DFT results

1. Bi₆SSe₃Te₅, nanosheet: GGA-PBEsol (remark: doubtful) EA 5.0 eV
2. BiCuOSe in P4/nmm, Co_Cu, 1 out of 8: r²SCAN (remark: doubtful: the moment doesn't fit the electron count, so bands are partly filled on this k-mesh) total spin magnetic moment of the cell 2.222 μB, maximum local spin moment 1.967 μB
3. vacancy-ordered double perovskite cesium tellurium chloride, In_Te, 1 out of 4: r²SCAN calculated largest E_g near the Fermi energy 2.931 eV, calculated occupied-unoccupied gap 0.000 eV; vs expt.: undoped Cs2TeCl6 (Fm-3m): optical gap = 2.51 eV (powder, optical absorption edge)
4. Au2AgSn in P-6m2, (11-20) surface, 8.4 Å film: rev-vdW-DF2 density of states N(E) averaged over approximately E_F ± 0.2 eV 0.256 states/eV per atom
5. Ge₃SiSn₂ in P3m1: GGA-PBEsol a-axis length 4.188 Å, c 10.29 Å
6. ordered Sc₀.₅In₀.₅N in R3̄m, In_Sc⁰, +1.6% equibiaxial strain in (0001) ∥ cubic {111}, supercell size: 28 atoms, pure elemental reservoirs: PET-OMat-S (machine-learned potential) energy of formation 4.5 eV
7. (112̄0)-oriented alpha-silver aluminate surface, 4.3 Å slab: GGA-PBEsol average nearest-neighbor distance ⟨d_NN⟩ 1.867 Å, geometric slab thickness excluding atomic radii 2.971 Å, shortest nearest-neighbor distance 1.760 Å
8. AuGeSc in P6₃mc: rev-vdW-DF2 (remark: doubtful: the average over energy may be far from the value at the Fermi level itself, and can even change the other way) density of states N(E) averaged over approximately E_F ± 0.4 eV 0.403 states/eV per atom
9. rock-salt cadmium oxide: GGA-PBEsol (remark: doubtful) G_VRH 52.57 GPa, Young's modulus (Voigt–Reuss–Hill average) 140.6 GPa, second-order elastic constant C11 220.2 GPa, second-order elastic constant C12 105.2 GPa, second-order elastic constant C44 49.55 GPa, isotropic Poisson ratio (VRH) 0.337
10. ordered CuAl₀.₅Ga₀.₅O₂ in P3̄m1, Zn_Cu, 1 out of 8: r²SCAN (remark: doubtful: it includes the strain energy of another functional's geometry) substitution energy 0.7 eV
11. AlAsGa₂P₂ in P3m1: DFT-LDA bulk modulus 84 GPa
12. FeCo4 in C2/m: GGA-PBEsol magnetic moment per atom 1.8 μB per atom; vs expt.: Fe0.2Co0.8 (alloy): saturation moment per atom = 1.95 μB